At the PBE level, Heusler AlRu₂Ta (Fm3̄m, #225) shows a compression modulus of 243 GPa. At the PW91 level, BaPtSi₃ (I4mm, #107) (under uniaxial strain of -0.5% in the [001] direction) shows a density of states N(E) averaged over approximately EF ± 0.2 eV of 0.340 states/eV per atom. According to PBEsol, cubic BaCl2 (Fm-3m) has a static k value of 7.6. Experiment gives BaCl2 (Pnma) a static permittivity of 9.81 (298 K). At the r2SCAN+D3(BJ) level, Cd₂O₄SnZn (Pm, #6) (+2.4% (001) biaxial strain) shows an E_strain of 5.902 meV/atom and a mean in-plane stress (negative in compression) of 2.697 GPa. According to PBEsol, CoFe₄ (Fmmm, #69) (-1% (001) biaxial strain) has a net magnetic moment μ of 2.24 μ_B/atom. According to LDA, AgIn3 (P-6m2) has a formation energy per atom of 0.02 eV atom⁻¹. At the PBEsol level, a sheet of W2MoS6 shows a cell length a of 3.144 angstrom, a b-axis lattice constant of 16.34 angstrom, an avg. NN distance rNN of 2.395 angstrom, a geometric thickness (center to center of the outermost atoms) of 3.135 angstrom, a shortest bond length from W to its first coordination sphere of 2.391 angstrom and a longest W–neighbour distance in the first coordination sphere of 2.401 angstrom. At the r2SCAN level, GeSn (P2/c, #13) (remark: doubtful: it includes the strain energy of another functional's geometry) shows a formation energy per atom of 0.28 eV atom⁻¹. According to SevenNet-l3i5 (machine-learned potential), Fe3Co3Zn2C2 (P4mm) (-2% biaxial strain in the (001) plane) has a V/N of 10.4 Å³/atom. At the PBEsol level, CoTe₂Zn (R3̄m, #166) shows a formation energy per atom of -0.06 eV atom⁻¹. At the LDA level, CuAl (P-6m2) shows a V/N of 12.8 Å³/atom. Measurements on CuAl (C2/m) find a volume of 14.03 Å³/atom (diffraction). At the CHGNet 0.3.0 (machine-learned potential) level, rhombohedral CuO₂Sc (under +0.75% shear between [112̄0] and [11̄00]) shows an E_strain of 0.098 meV/atom and a tangential stress of 0.311 GPa. According to r2SCAN, Cu₇InO₄ (C2/m, #12) (+1.5% (001) biaxial strain) has a V/N of 14.2 Å³/atom. At the LDA level, BiSbSnTe₄ (R3m, #160) (remark: without LO-TO splitting) shows a maximum zone-center phonon frequency (no LO-TO splitting) of 147 1/cm. At the PBEsol level, Co₄NbTa (R3̄m, #166) (+3% (0001) biaxial strain) shows a strain component in the direction normal to (0001) of -1.987 %. According to PBE, PdRuSi₄Ti₂ (Pm, #6) (3 GPa) has a density of states N(E) averaged over approximately EF ± 0.2 eV of 0.646 states/eV per atom. According to PBEsol, alpha-AlC₂Ti₃ (under uniaxial strain of +1.5% in the [0001] direction) has a mean strain normal to the load axis of -0.232 %. According to PBEsol, MnPt (P4/mmm, #123) (+2% (001) biaxial strain) (remark: doubtful: the run may have ended in a false, metastable or unconverged electronic or spin state) has a V/N of 14.1 Å³/atom. As measured, unstrained MnPt (P4/mmm) has a volume of 14.66 Å³/atom (diffraction). According to vdW-DF-C09, Al₂NiTi (Pmc2₁, #26) (remark: doubtful: it includes the strain energy of another functional's geometry) has a formation energy per atom of -0.33 eV atom⁻¹. According to PBEsol, InN₂Sc (P3m1, #156) has a cell length a of 3.536 angstrom, a length of lattice vector c of 5.460 angstrom, a calculated density of 5.274 g cm⁻³, an avg. NN distance rNN of 2.111 angstrom and a shortest In nearest-neighbor distance of 2.149 angstrom. At the PBEsol level, Al₂NP (P3m1, #156) shows a G_VRH of 56.00 GPa, a Young's modulus (Voigt–Reuss–Hill average) of 144.8 GPa, an elastic constant C11 of 186.7 GPa, an elastic constant C12 of 79.24 GPa, an elastic constant C13 of 68.48 GPa and an elastic constant C33 of 251.5 GPa. At the r2SCAN level, RuPdNi2Si2Ge2 (Pm) shows a density of states N(E) averaged over approximately EF ± 0.2 eV of 0.259 states/eV per atom. According to PBEsol, Cd₃S₅SeZn₃ (P3m1, #156) has a compression modulus of 66 GPa. At the revTPSS level, AlInPSb (Pmm2, #25) (1.5 GPa) shows a density of states N(E) averaged over approximately EF ± 0.2 eV of 0.359 states/eV per atom and a ⟨vF⟩ of 9.535 10⁵ m/s. According to SevenNet-l3i5+D3(BJ) (machine-learned potential), N₂STi₂ (Cmc2₁, #36) has a V/N of 16.9 Å³/atom. At the PBEsol level, a freestanding sheet of Mo₂S₅Se₃W₂ (+2.4% in-plane uniaxial strain perpendicular to the shortest lattice vector) (remark: doubtful) shows an EA of 3.73 eV. According to GLLB-SC, Sr2SnTiO6 (Fm-3m) (at 15 GPa) (remark: doubtful) has a reciprocal of the direction-averaged inverse hole effective mass of 1.297 m₀. According to PBE, wurtzite AlN (P63mc) has a static k value of 8.7. In the lab, AlN (P63mc) shows a static permittivity of 8.7 (ceramic, 298 K, at 1 kHz). At the PBEsol level, PbSeSnTe (Pm, #6) shows a mean distance d_avg of the 4 nearest atoms from the Pb site of 3.102 angstrom. According to PBEsol, TiPdZn2 (Fm-3m) (+1.6% uniaxial strain along [110]) has a V/N of 14.1 Å³/atom. At the PET-MAD-S 1.6 (machine-learned potential) level, C₇NbTa₆ (R3̄m, #166) (+2% (0001) biaxial strain) shows a V/N of 11.3 Å³/atom. At the PBE level, CdSSeZn (Cm, #8) (+3% equibiaxial strain in (010), other strain components zero) shows a reciprocal of the direction-averaged inverse hole effective mass of 0.265 m₀, an E_strain of 15.57 meV/atom and a mean in-plane stress (negative in compression) of 3.381 GPa.